When PtRbCsC$_2$ (P3m1, trigonal) is calculated with r2SCAN, the lattice constant a is 5.560 Å and the lattice constant c is 5.207 Å.
We ran r2SCAN on Nb substituting for Mg in Mg2Si (Fm-3m) (6.25% Nb) and found that its lattice constant a is 6.316 Å, its mean distance from the doped site to its 4 nearest neighbours is 2.670 Å and its change in volume per atom is -1.020 %.
When Bi$_2$CaLi$_2$Na$_2$ (R$\bar{3}$m, rhombohedral) is calculated with HSE06, the lattice constant a is 4.943 Å, the lattice constant c is 26.34 Å, the density is 4.629 g/cm³, the mean distance to the nearest neighbour is 3.050 Å and the shortest distance between two atoms is 2.860 Å.
When TiZrPb$_2$O$_6$ (Cm, monoclinic) is calculated with HSE06, the lattice constant a is 5.975 Å, the lattice constant b is 5.796 Å and the lattice constant c is 7.952 Å.
When S substituting for O (4-fold site) in Ba2UCuO6 (I4/m) (1 in 18) is calculated with PBEsol, the lattice constant a is 5.790 Å, the lattice constant c is 9.039 Å, the mean distance from the doped site to its 2 nearest neighbours is 2.327 Å and the change in volume per atom is 4.063 %.
We ran HSE06 on P substituting for O (4-fold site) in Ba4Ta2O9 (P63/m) (1 in 18) and found that its lattice constant a is 6.084 Å, its lattice constant c is 16.88 Å, its mean distance from the doped site to its nearest neighbour is 2.519 Å and its change in volume per atom is 2.187 %.
We ran r2SCAN on Ba$_2$GeSe$_4$ (P2$_1$/m, monoclinic) and found that its lattice constant a is 7.103 Å, its lattice constant b is 7.138 Å and its lattice constant c is 9.203 Å. Experiment gives it a = 6.996, b = 7.094, c = 9.174 Å (diffraction structure determination, on the paper's own axes).
When YPt2Cu2 (I4/mmm) is calculated with r2SCAN, the lattice constant a is 3.771 Å, the lattice constant c is 12.11 Å, the density is 11.70 g/cm³, the mean distance to the nearest neighbour is 2.629 Å and the shortest distance between two atoms is 2.542 Å.